Simulation summary

NaAg3HfS4 (sodium silver hafnium sulfide) [P-43m] by vdW-DF3-opt1 -> V/N 24 Å^3/atom
tetragonal perovskite KNbO3, -1.5% axial strain in the [001] direction by optB88-vdW -> V/N 13 Å^3/atom [observed: unstrained KNbO3 (P4mm): volume 12.98 Å³/atom (diffraction)]
Y2IrRh intermetallic [Fm-3m] by r2SCAN+D3(BJ)-ATM -> V/N 20 Å^3/atom
LaCu2Ag3 [P6/mmm] by HSE06 -> V/N 20 Å^3/atom